Computed values

Nb2W2S5Te2Se [Pm] | DFT-LDA (remark: doubtful: the average over energy may be far from the value at the Fermi level itself, and can even change the other way) | density of states within about 0.4 eV of the Fermi level 0.369 states/eV per atom
manganese aluminum boride MAB phase [Cmmm, orthorhombic] | DFT-LDA | density of states within about 0.4 eV of the Fermi level 0.683 states/eV per atom | spin polarisation near the Fermi level 4.36 % | largest spin moment on one atom 0.117 μB; vs observed: ordered moment 0.71 μB (for Mn, at 1.6 K, by neutron diffraction)
ordered W0.8Mo0.2N [Amm2, orthorhombic], zirconium at the tungsten position (site 3 of 4), 12.5% Zr doping | r²SCAN | density of states within about 0.4 eV of the Fermi level 0.469 states/eV per atom
niobium metal (Nb), substitutional vanadium, substitution level 1/32 | GGA-PBE (remark: doubtful) | density of states within about 0.4 eV of the Fermi level 1.396 states/eV per atom
palladium copper silicide (PdCuSi4) [R-3m, rhombohedral] | r²SCAN+rVV10 | density of states within about 0.4 eV of the Fermi level 0.280 states/eV per atom
lanthanum yttrium copper antimonide (LaYCu2Sb4) [P4mm, tetragonal] | GGA-PBE | density of states within about 0.4 eV of the Fermi level 0.275 states/eV per atom
AlTi2C MAX phase [P63/mmc, hexagonal], neutral antisite aluminum on the titanium sublattice, 32-atom supercell | DFT-LDA | density of states within about 0.4 eV of the Fermi level 0.420 states/eV per atom
intermetallic Li3Au [Fm-3m, cubic] | MS2 | density of states within about 0.4 eV of the Fermi level 0.321 states/eV per atom
Ni2Ge [Pnma], Si substituting for Ge, 25% Si | r²SCAN | density of states within about 0.4 eV of the Fermi level 0.442 states/eV per atom
ZrSnS2Te2 [P3m1], La substituting for Zr, 1 in 4 | GGA-PBEsol | density of states within about 0.4 eV of the Fermi level 0.333 states/eV per atom
ordered Hf0.5Zr0.5N [P-6m2, hexagonal] | vdW-DF | density of states within about 0.4 eV of the Fermi level 0.242 states/eV per atom
lithium aluminum nickel selenide (LiAlNi4Se8) [I-4m2, tetragonal], neutral nickel-site vacancy, 28-atom supercell | AM05 | density of states within about 0.4 eV of the Fermi level 0.613 states/eV per atom
ordered NiGe0.25Si0.75 [R3, rhombohedral], iron at the nickel position (next to 1 Ge, 6 Ni and 6 Si), 25% Fe doping | DFT-LDA | density of states within about 0.4 eV of the Fermi level 0.366 states/eV per atom
ordered W0.5Mo0.5Al5 [P312, trigonal], neutral aluminum-site vacancy (site 5 of 5), 36-atom supercell | GGA-PBEsol | density of states within about 0.4 eV of the Fermi level 0.285 states/eV per atom
PdNi2CoGe2Si2 [Pm, monoclinic] | LAK | density of states within about 0.4 eV of the Fermi level 0.293 states/eV per atom
ordered W0.5Mo0.5N [P63/mmc, hexagonal], neutral antisite molybdenum on the tungsten sublattice, 32-atom supercell, +0.75% in-plane biaxial strain, (0001)-oriented in the ordered crystal's frame | optB88-vdW | density of states within about 0.4 eV of the Fermi level 0.435 states/eV per atom
thorium copper silicide (ThCu2Si2) [I4/mmm, tetragonal], lanthanum at the thorium position, substitution level 1/5 | r²SCAN | density of states within about 0.4 eV of the Fermi level 0.248 states/eV per atom
sodium platinum boride (NaPt3B) [P6/mmm, hexagonal], neutral hydrogen at an interstitial site, 30-atom supercell | AM05 | density of states within about 0.4 eV of the Fermi level 0.279 states/eV per atom
ordered W0.5Mo0.5Ge0.5Si1.5 [P4mm, tetragonal] | r²SCAN+rVV10 | density of states within about 0.4 eV of the Fermi level 0.127 states/eV per atom
ordered TaWGe0.5Si3.5 [Cm, monoclinic], arsenic at the germanium position, substitution level 1/4 | r²SCAN | density of states within about 0.4 eV of the Fermi level 0.219 states/eV per atom
intermetallic TaCo2Ag [P4/mmm, tetragonal] | optB86b-vdW | density of states within about 0.4 eV of the Fermi level 0.410 states/eV per atom
AlB2-type TaB2 [P6/mmm] | DFT-LDA | density of states within about 0.4 eV of the Fermi level 0.298 states/eV per atom
titanium tantalum niobium nitride (TiTaNb2N4) [P3m1, trigonal], antimony at the tantalum position, substitution level 1/4 | GGA-PBEsol | density of states within about 0.4 eV of the Fermi level 0.318 states/eV per atom
intermetallic Fe2Co3 [I4/mmm, tetragonal], neutral cobalt-site vacancy (8-fold site), 25-atom supercell | rSCAN | density of states within about 0.4 eV of the Fermi level 0.480 states/eV per atom | spin polarisation near the Fermi level -44.09 % | net spin moment of the cell 53.86 μB | largest spin moment on one atom 2.988 μB
Si2CGe [P1, triclinic], arsenic at the germanium position (site 3 of 3), substitution level 1/6 | rev-vdW-DF2 | density of states within about 0.4 eV of the Fermi level 0.222 states/eV per atom
intermetallic SrHg [Pm-3m, cubic], indium at the mercury position, substitution level 1/16 | GGA-PBE | density of states within about 0.4 eV of the Fermi level 0.693 states/eV per atom
magnesium chromium zinc oxide (Mg6CrZnO8) [P4/mmm, tetragonal], nitrogen at the oxygen position (next to 4 Mg and 2 Zn), substitution level 1/16 | GGA-PBE | density of states within about 0.4 eV of the Fermi level 0.038 states/eV per atom | spin polarisation near the Fermi level 99.43 % | net spin moment of the cell 7 μB | largest spin moment on one atom 3.232 μB
MnAg2SiO4 [P-3m1, trigonal], lead at the silver position, 25% Pb-doped, at a (0001) biaxial strain of +3% (ordered structure's axes) | r²SCAN+rVV10 | density of states within about 0.4 eV of the Fermi level 0.239 states/eV per atom | spin polarisation near the Fermi level -9.98 % | net spin moment of the cell 6.046 μB | largest spin moment on one atom 3.139 μB
niobium tungsten telluride (NbWTe4) [P-6m2, hexagonal], iodine at the tellurium position (next to 3 W), substitution level 1/16 | r²SCAN (remark: doubtful: the average over energy may be far from the value at the Fermi level itself, and can even change the other way) | density of states within about 0.4 eV of the Fermi level 0.440 states/eV per atom
intermetallic PtAuSn2 [P-3m1, trigonal], aluminum at the tin position, substitution level 1/18 | r²SCAN | density of states within about 0.4 eV of the Fermi level 0.388 states/eV per atom
Ti8C5 [R-3m], neutral C vacancy (site 3 of 3), 26-atom cell | r²SCAN | density of states within about 0.4 eV of the Fermi level 0.554 states/eV per atom
Ta3CN2 [Imm2, orthorhombic] | GGA-PBE | density of states within about 0.4 eV of the Fermi level 0.230 states/eV per atom